First-principles data

With hybrid DFT (HSE06), we obtain for Ga substituting for Sn in K2SnHfSe4 in P2/m (1 in 4) a theoretical widest gap in the density of states around EF of 0.227 eV and a theoretical occupied-unoccupied gap of 0.000 eV.
With hybrid DFT (HSE06), we obtain for boron substituting for beryllium (BBe) in behoite (BeH2O2) (1 in 8) a theoretical widest gap in the density of states around EF of 6.563 eV and a theoretical occupied-unoccupied gap of 0.000 eV.
With PBEsol0, we obtain for As2S5 in #15 a theoretical widest gap in the density of states around EF of 2.819 eV and a theoretical occupied-unoccupied gap of 2.819 eV. Measurements on As2S5 (amorphous) find an optical gap of 2.2 eV (optical absorption edge).
Calculations on sulfur substituting for gallium (SGa) in Ga2Te5 in #87 (1 in 8) with MN15 (remark: doubtful) yield a theoretical widest gap in the density of states around EF of 1.467 eV. When Ga2Te5 (I4/m) is measured, the smallest direct gap is 1.36 eV (film, optical absorption corrected for scattering).
Calculations on MgCu2GeTe4 in #121 with hybrid DFT (HSE06) yield a theoretical widest gap in the density of states around EF of 0.959 eV and a theoretical occupied-unoccupied gap of 0.959 eV.
With hybrid DFT (HSE06), we obtain for a neutral vacancy on the chlorine sublattice (VCl) in RbMnCl3 in #221 (40-atom cell) a theoretical widest gap in the density of states around EF of 3.705 eV, a theoretical occupied-unoccupied gap of 0.430 eV, a total magnetic moment per cell of 1 μB and a highest spin magnetic moment among all atomic sites of 4.533 μB.
With hybrid DFT (HSE06), we obtain for a neutral P-on-Mn antisite in BaMnP2O7 in P-1 (44-atom cell) a theoretical widest gap in the density of states around EF of 2.988 eV, a theoretical occupied-unoccupied gap of 2.988 eV, a total magnetic moment per cell of 16 μB and a highest spin magnetic moment among all atomic sites of 4.419 μB.
With HISS, we obtain for a nanosheet of PtSSe a theoretical widest gap in the density of states around EF of 2.400 eV and a theoretical occupied-unoccupied gap of 2.400 eV.